First-principles data

* L12 TaIr<sub>3</sub>: GGA-PBEsol (remark: without LO-TO splitting) highest zone-center phonon 179 cm-1
* rock-salt ScS, +0.8% uniaxial strain parallel to [001]: LDA density of states within about 0.2 eV of the Fermi level 0.516 states/eV per atom, mean Fermi velocity 7.333 10⁵ m/s
* TaW<sub>2</sub>MoC<sub>4</sub> [Pmm2]: r²SCAN bulk modulus 365 GPa
* RbScS<sub>2</sub> [R-3m]: GGA-PBEsol shear modulus (Hill average) 32.28 GPa, Young's modulus (Hill average) 80.26 GPa, elastic constant C11 96.36 GPa, elastic constant C12 27.62 GPa, elastic constant C13 29.37 GPa
* wurtzite BP [P63mc], +2.4% biaxial strain in the (11-20) plane: GGA-PBEsol hole mass (harmonic mean over directions) 0.360 m_e, shear modulus (Hill average) 154.2 GPa, Young's modulus (Hill average) 340.2 GPa, energy relative to the unstrained cell 17.99 meV/atom, mean in-plane stress, positive in tension 10.02 GPa [lab value: unstrained BP (F-43m): shear modulus 136 GPa, Young's modulus 362 GPa (polycrystal, nanoindentation)]
* IrCuIn2 [P4/mmm]: GGA-PBEsol calculated band gap 0.00 eV
* MgSnN2 [R-3m]: GGA-PBEsol static dielectric constant 22.0
* delafossite CuInO<sub>2</sub>, pressure: 3 GPa: GGA-PBE (remark: without LO-TO splitting) highest zone-center phonon 646 cm-1 [lab value: CuInO2 (3-layer polytype, R-3m) at ambient pressure: highest zone-centre phonon 678 cm⁻¹ (powder, Raman)]
* TaNbMo<sub>2</sub> [Fm-3m]: MACE-MPA-0 (machine-learned potential) (remark: without LO-TO splitting) highest zone-center phonon 217 cm-1
* InAl<sub>2</sub>As<sub>3</sub> [I-4m2]: PET-OMAD-S (machine-learned potential) mean lattice thermal conductivity at 300 K 16.56 W/(m K), lattice thermal conductivity across the c axis at 300 K 18.86 W/(m K), mean lattice thermal conductivity at 300 K with a single isotope of each element 16.58 W/(m K)
* zinc-blende ZnTe, +0.5% (001) biaxial strain: LDA calculated band gap 1.24 eV [lab value: unstrained ZnTe (F-43m): band gap 2.26 eV]
* BeZnSeTe [P3m1]: r²SCAN (remark: doubtful: it includes the strain energy of another functional's geometry) formation energy -0.67 eV/atom
* GeC [R-3m], +2.4% biaxial strain in the (0001) plane: GFN1-xTB (tight binding) calculated smallest direct gap 1.046 eV
* Ag [Fm-3m], at 9 GPa: EAM (force field) volume 15.9 Å³/atom [lab value: Ag (Fm-3m) at ambient pressure: volume 17.06 Å³/atom (diffraction)]
* Ba<sub>2</sub>SO [P4/mmm]: PET-OMAD-S (machine-learned potential) volume 27.2 Å³/atom
* Al2SbP [P3m1]: PET-OMAD-S (machine-learned potential) (remark: without LO-TO splitting) highest zone-center phonon 399 cm-1